Computed values

Task: estimate the r2SCAN meta-GGA result for delta′-niobium(III) nitride (P6_3/mmc, hexagonal).
Answer: atomic volume 10.7 Å³/atom
In experiments on it, the volume is 10.55 Å³/atom (diffraction).

Task: estimate the r2SCAN meta-GGA result for samarium nickel germanide (SmNiGe) (Pnma, orthorhombic).
Answer: atomic volume 18.4 Å³/atom